Relaxed structures from a DFT study of interstitial Si in GeAsSe (Pnna)

They can include metastable forms and reference structures, such as a clean host or a free molecule. Learned potentials proposed many of the starting structures, and made any amorphous part.

A periodic cell (As32Ge32Se32Si, charge -1, atomic moments summing to 0.5 μB), relaxed in r2SCAN+rVV10:
97
Lattice="10.1717 10.1885 0 10.1717 -10.1885 0 10.1717 0 -11.9088" pbc="T T T"
Se 25.727 -0.864 -11.897
Se 17.452 1.588 -10.65
Se 15.629 -1.579 -10.613
Se 20.727 -1.616 -10.618
Se 12.411 1.575 -10.588
Se 22.592 1.557 -10.619
Se 10.509 -1.567 -10.454
As 14.891 -5.98 -10.359
As 13.132 -4.239 -10.366
As 18.207 -4.216 -10.358
Se 27.68 1.466 -10.448
As 19.984 4.239 -10.427
As 19.936 -5.974 -10.343
As 23.298 -4.216 -10.335
As 14.904 4.236 -10.315
Si 26.278 -1.951 -10.109
As 17.856 6.444 -10.145
Ge 16.563 0.013 -9.133
Ge 21.676 -0.035 -9.139
Ge 11.491 0.05 -9.047
Ge 18.921 2.565 -9.044
Ge 18.872 -7.61 -8.869
Ge 14.211 -2.538 -8.949
Ge 19.308 -2.538 -8.938
Ge 24.001 2.505 -8.941
Ge 13.799 2.56 -8.922
Ge 21.616 -5.088 -8.771
Ge 24.428 -2.661 -8.818
Ge 26.9 -0.073 -8.813
Ge 21.613 5.029 -8.8
Ge 16.539 -5.08 -8.749
Ge 19.321 7.761 -8.682
Ge 16.471 5.13 -8.608
As 19.996 0.899 -7.58
As 13.167 -0.858 -7.484
As 23.319 -0.904 -7.51
As 18.242 -0.834 -7.522
As 14.914 0.889 -7.507
As 25.068 0.869 -7.446
As 9.965 1.07 -7.399
Se 15.623 -3.475 -7.276
Se 20.705 -3.502 -7.269
Se 12.363 3.519 -7.275
Se 17.554 3.49 -7.303
Se 22.564 3.464 -7.296
Se 17.455 -6.62 -7.222
Se 10.581 -3.611 -7.204
As 8.258 -0.689 -7.171
Se 15.365 6.44 -6.999
Se 14.954 3.611 -4.76
Se 18.047 -3.554 -4.664
Se 9.746 3.494 -4.662
Se 13.044 6.74 -4.652
Se 14.881 -6.661 -4.59
Se 7.976 -3.524 -4.642
Se 13.059 -3.512 -4.642
Se 19.961 3.469 -4.635
As 10.478 -0.884 -4.491
As 12.255 0.838 -4.48
As 5.462 -0.861 -4.389
As 20.772 -0.813 -4.447
As 7.186 0.905 -4.384
As 17.365 0.86 -4.36
As 22.523 0.917 -4.413
As 15.642 -0.889 -4.303
Ge 8.862 -5.126 -3.153
Ge 8.862 5.103 -3.169
Ge 13.968 5.111 -3.217
Ge 13.983 -5.049 -3.111
Ge 11.239 -7.617 -2.966
Ge 6.57 -2.545 -2.985
Ge 11.562 -2.541 -3.05
Ge 11.205 2.54 -3.038
Ge 16.242 2.598 -3.035
Ge 11.631 7.684 -2.988
Ge 16.791 -2.541 -2.899
Ge 6.119 2.574 -2.925
Ge 3.805 0.022 -2.779
Ge 8.881 0.011 -2.825
Ge 13.88 0.011 -2.82
Ge 19.122 0.029 -2.822
As 10.517 -4.213 -1.575
As 12.295 4.227 -1.624
As 17.345 4.217 -1.554
As 10.549 5.989 -1.593
As 15.613 5.982 -1.577
As 12.287 -5.925 -1.525
As 15.659 -4.195 -1.483
Se 14.642 1.819 -1.467
As 7.236 4.241 -1.506
Se 18.476 -1.735 -1.407
Se 12.922 -1.588 -1.362
Se 9.832 -8.585 -1.297
Se 7.978 -1.574 -1.327
Se 2.845 -1.543 -1.299
Se 4.696 1.611 -1.272
Se 9.829 1.584 -1.338

A periodic cell (As16Ge16Se16Si, charge -1, net moment 1 μB), relaxed in HSE06 with forces of up to 0.11 eV/Å left:
49
Lattice="10.1717 0 0 0 10.1885 0 0 0 11.9088" pbc="T T T"
Se 2.265 1.536 1.344
Se 7.301 1.472 1.506
Se 0.337 8.59 1.475
As 9.726 4.255 1.559
As 3 5.84 1.58
As 4.795 4.167 1.668
As 7.697 6.403 1.843
Si 5.945 8.21 1.783
Ge 1.351 0.004 2.864
Ge 3.675 2.461 3.012
Ge 8.74 2.586 3
Ge 4.071 7.473 3.049
Ge 1.267 5 3.105
Ge 6.573 10.08 3.104
Ge 9.163 7.748 3.249
Ge 6.297 5.12 3.377
As 2.989 9.217 4.404
As 4.728 0.801 4.486
As 9.99 1.07 4.48
Se 2.19 3.426 4.603
Se 7.386 3.54 4.723
Se 0.439 6.558 4.694
As 8.291 9.497 4.741
Se 5.15 6.463 4.911
Se 4.777 3.629 7.243
Se 9.73 3.429 7.304
Se 7.866 6.586 7.263
Se 2.879 6.732 7.306
As 0.357 9.336 7.404
As 2.127 0.864 7.464
As 7.181 0.9 7.618
As 5.488 9.311 7.638
Ge 8.825 5.05 8.756
Ge 3.804 5.139 8.767
Ge 1.047 2.529 8.92
Ge 1.376 7.676 8.889
Ge 6.045 2.609 8.966
Ge 6.619 7.622 9.009
Ge 8.944 0.001 9.083
Ge 3.719 10.179 9.128
As 2.092 4.25 10.313
As 0.33 5.966 10.29
As 7.158 4.247 10.399
As 5.443 5.999 10.412
Se 4.434 1.794 10.496
Se 8.32 8.407 10.474
Se 9.853 1.553 10.6
Se 2.742 8.605 10.579
Se 5.428 9.302 11.905

A periodic cell (As16Ge16Se16Si, charge -2), relaxed in HSE06 with forces of up to 0.12 eV/Å left:
49
Lattice="10.1717 0 0 0 10.1885 0 0 0 11.9088" pbc="T T T"
Se 5.28 9.329 0.065
Se 2.424 1.424 1.374
As 9.833 4.137 1.407
Se 7.262 1.467 1.505
Se 0.383 8.603 1.46
As 3.002 5.864 1.619
As 4.775 4.168 1.696
As 7.575 6.542 1.741
Si 5.883 8.249 1.848
Ge 8.809 2.6 2.88
Ge 1.384 10.178 2.892
Ge 1.216 4.917 3.004
Ge 3.7 2.452 3.072
Ge 4.051 7.479 3.126
Ge 6.545 10.108 3.142
Ge 9.136 7.747 3.171
Ge 6.337 5.16 3.323
As 9.984 1.09 4.442
As 2.982 9.222 4.482
As 4.73 0.805 4.576
Se 2.168 3.435 4.6
Se 7.47 3.587 4.64
Se 0.367 6.5 4.611
As 8.315 9.494 4.702
Se 5.186 6.431 4.928
Se 4.823 3.664 7.21
Se 9.725 3.438 7.333
Se 7.902 6.618 7.316
Se 2.853 6.704 7.285
As 0.326 9.317 7.403
As 2.093 0.854 7.476
As 7.201 0.894 7.613
As 5.506 9.303 7.637
Ge 3.806 5.132 8.755
Ge 8.833 5.055 8.802
Ge 6.055 2.616 8.937
Ge 1.369 7.663 8.881
Ge 1.036 2.526 8.955
Ge 6.619 7.637 9.057
Ge 3.721 10.169 9.107
Ge 8.946 10.186 9.112
As 2.11 4.244 10.336
As 0.35 5.96 10.324
As 7.137 4.246 10.41
As 5.421 6.002 10.426
Se 4.434 1.804 10.451
Se 8.288 8.447 10.541
Se 9.84 1.56 10.64
Se 2.762 8.582 10.561

A periodic cell (As16Ge16Se16Si, charge -1, net moment 1 μB), relaxed in DD-RSH-CAM with forces of up to 0.13 eV/Å left:
49
Lattice="10.1717 0 0 0 10.1885 0 0 0 11.9088" pbc="T T T"
Se 2.266 1.534 1.342
Se 7.299 1.479 1.504
Se 0.342 8.588 1.472
As 9.723 4.256 1.552
As 2.999 5.838 1.571
As 4.797 4.164 1.661
As 7.703 6.397 1.836
Si 5.949 8.205 1.778
Ge 1.351 0.003 2.864
Ge 3.672 2.461 3.012
Ge 8.738 2.588 3.001
Ge 4.068 7.471 3.049
Ge 1.265 5 3.104
Ge 6.572 10.084 3.102
Ge 9.166 7.747 3.247
Ge 6.298 5.118 3.375
As 2.987 9.216 4.412
As 4.726 0.803 4.494
As 9.991 1.073 4.485
Se 2.189 3.428 4.605
Se 7.385 3.541 4.726
Se 0.439 6.557 4.696
As 8.291 9.496 4.744
Se 5.153 6.462 4.911
Se 4.777 3.63 7.243
Se 9.73 3.431 7.303
Se 7.866 6.585 7.262
Se 2.878 6.731 7.305
As 0.356 9.334 7.397
As 2.126 0.865 7.458
As 7.183 0.902 7.611
As 5.489 9.309 7.629
Ge 8.824 5.05 8.758
Ge 3.804 5.14 8.769
Ge 1.045 2.531 8.921
Ge 1.376 7.676 8.89
Ge 6.044 2.609 8.967
Ge 6.62 7.621 9.009
Ge 8.944 0.001 9.084
Ge 3.72 10.178 9.127
As 2.093 4.249 10.322
As 0.33 5.967 10.298
As 7.157 4.247 10.406
As 5.44 6.002 10.421
Se 4.434 1.792 10.498
Se 8.321 8.406 10.476
Se 9.852 1.553 10.603
Se 2.743 8.606 10.581
Se 5.432 9.308 11.904

A periodic cell (As16Ge16Se16Si, charge -2), relaxed in DD-RSH-CAM with forces of up to 0.13 eV/Å left:
49
Lattice="10.1717 0 0 0 10.1885 0 0 0 11.9088" pbc="T T T"
Se 5.28 9.336 0.067
Se 2.424 1.421 1.372
As 9.829 4.14 1.403
Se 7.258 1.473 1.503
Se 0.387 8.601 1.456
As 2.999 5.863 1.609
As 4.775 4.165 1.691
As 7.582 6.534 1.733
Si 5.887 8.243 1.842
Ge 8.804 2.603 2.883
Ge 1.384 10.177 2.891
Ge 1.215 4.918 3.005
Ge 3.697 2.451 3.072
Ge 4.05 7.476 3.126
Ge 6.544 10.111 3.14
Ge 9.139 7.745 3.169
Ge 6.338 5.159 3.322
As 9.985 1.093 4.446
As 2.981 9.221 4.488
As 4.729 0.806 4.585
Se 2.166 3.436 4.601
Se 7.468 3.588 4.644
Se 0.367 6.5 4.613
As 8.316 9.493 4.705
Se 5.188 6.429 4.929
Se 4.824 3.666 7.209
Se 9.725 3.439 7.333
Se 7.901 6.617 7.315
Se 2.853 6.702 7.284
As 0.324 9.313 7.397
As 2.092 0.854 7.471
As 7.202 0.896 7.606
As 5.507 9.302 7.629
Ge 3.806 5.132 8.756
Ge 8.833 5.056 8.803
Ge 6.054 2.617 8.937
Ge 1.37 7.662 8.881
Ge 1.035 2.527 8.957
Ge 6.621 7.638 9.058
Ge 3.722 10.169 9.107
Ge 8.947 10.186 9.113
As 2.111 4.244 10.345
As 0.35 5.962 10.331
As 7.137 4.245 10.417
As 5.419 6.004 10.433
Se 4.434 1.803 10.452
Se 8.29 8.447 10.543
Se 9.839 1.56 10.642
Se 2.762 8.583 10.562

A periodic cell (As16Ge16Se16Si, charge -1, atomic moments summing to 0.5 μB), relaxed in r2SCAN+rVV10:
49
Lattice="10.1717 0 0 0 10.1885 0 0 0 11.9088" pbc="T T T"
Se 8.056 9.264 0.063
Se 2.253 1.531 1.3
Se 5.256 8.608 1.292
Se 6.97 1.813 1.393
Se 0.755 8.382 1.419
As 9.755 4.176 1.51
As 8.043 5.949 1.452
As 4.672 4.212 1.588
As 2.897 5.931 1.581
Ge 1.329 10.184 2.835
Ge 6.255 10.18 2.756
Ge 9.181 7.604 2.864
Ge 3.608 2.522 2.999
Ge 8.591 2.581 2.956
Ge 3.906 7.665 2.998
Ge 6.362 5.138 3.132
Ge 1.214 5.041 3.151
As 9.696 0.853 4.308
As 7.998 9.256 4.255
As 4.701 0.863 4.453
As 2.92 9.339 4.518
Se 2.133 3.443 4.63
Se 5.409 6.722 4.601
Se 7.31 3.61 4.676
Se 0.23 6.572 4.652
Se 7.703 6.467 7.017
Se 9.913 3.549 7.209
Se 2.925 6.54 7.185
As 0.629 9.49 7.186
Se 4.752 3.451 7.279
As 7.305 0.872 7.388
As 2.334 1.074 7.409
As 5.548 9.261 7.456
Ge 8.829 5.128 8.578
Ge 1.519 7.748 8.673
Ge 3.78 5 8.794
Ge 6.585 7.52 8.847
Ge 9.093 10.111 8.804
Ge 6.223 2.489 8.91
Ge 1.105 2.588 8.943
Ge 3.887 0.013 9.017
As 0.043 6.429 10.116
Si 8.464 8.242 10.114
As 7.266 4.228 10.296
As 5.462 5.923 10.316
As 2.078 4.28 10.374
Se 2.893 8.6 10.43
Se 9.839 1.465 10.45
Se 4.818 1.517 10.574
